Simulation summary

Calculations on Hg$_2$Mg$_4$SeTe$_5$ (P3m1) ([11$\bar{2}$0] axis strained uniaxially by -1.6%) with DFT (r2SCAN) yield a V/N of 33.1 Å3/atom.

With r²SCAN+SOC, we obtain for AuLiCuPSe$_4$ (I$\bar{4}$) a calculated VBM–CBM gap of 0.67 eV.

With PET-MAD-S 1.6 (machine-learned potential), we obtain for AlIn$_3$NP$_3$ (Cm) (strained +1.2% in shear between [100] and [010]) a wavenumber of the lowest-lying optical phonon at the Brillouin zone centre (negative if imaginary) of 60.11 cm-1.

Calculations on TaPd$_2$ (I4/mmm) with hybrid DFT (HSE06) yield a V/N of 15.7 Å3/atom. Measurements on TaPd2 (Immm) find a volume of 15.36 Å³/atom (diffraction).

With SOGGA, we obtain for HgIn2PbCl4 (C2/m) a hole effective mass (harmonic mean over directions) of 0.468 m₀.

With OFR2, we obtain for InGeSb (P6$_3$mc) a V/N of 25.8 Å3/atom.

Calculations on Y2Rh6BC (Fm-3m) with HISS yield a density of states N(E) averaged over approximately E$_F$ ± 0.2 eV of 0.335 states/eV per atom.

Calculations on AlIrZn$_2$ (I$\bar{4}$m2) with DFT (r2SCAN) yield an enthalpy of formation of -0.43 eV atom⁻¹.

Calculations on L12 ZrAl$_3$ (under 6 GPa pressure) with r²SCAN+SOC yield a V/N of 16.2 Å3/atom. Experiment gives ZrAl3 (I4/mmm) at ambient pressure a volume of 17.26 Å³/atom (diffraction).

Calculations on SrB$_2$SiS$_6$ (P1) (at the lattice parameters of BaB$_2$SiS$_6$) with evGW0@r²SCAN yield a calculated lowest direct bandgap of 4.623 eV.

With MS1, we obtain for Ti$_3$TaSi$_2$ (Cmmm) (remark: doubtful: it includes the strain energy of another functional's geometry) an enthalpy of formation of -0.45 eV atom⁻¹.

With PET-OMAD-S (machine-learned potential), we obtain for Mg$_5$Ti$_3$ (I4/mmm) a c$_{44}$ of 54.11 GPa and a Voigt-Reuss-Hill Poisson ratio ν$_{VRH}$ of 0.329.

With DFT (r2SCAN), we obtain for Ga$_2$Al$_2$N$_3$P (P3m1) (remark: without LO-TO splitting) a highest optical phonon frequency at Γ of 743 cm-1.

Calculations on Ca$_2$AsF (Pmmn) with DFT (r2SCAN) yield a calculated VBM–CBM gap of 1.42 eV.

With MACE-MPA-0 (machine-learned potential), we obtain for 3C-SiC (F$\bar{4}$3m) (biaxial ε$_∥$ = +0.5%, (111) plane) a V/N of 10.6 Å3/atom. In experiments on unstrained SiC (F-43m), the volume is 10.35 Å³/atom (diffraction).

Calculations on TaVMoCu (F$\bar{4}$3m) with SCAN yield a total magnetic moment per atom of 0.25 Bohr magnetons per atom.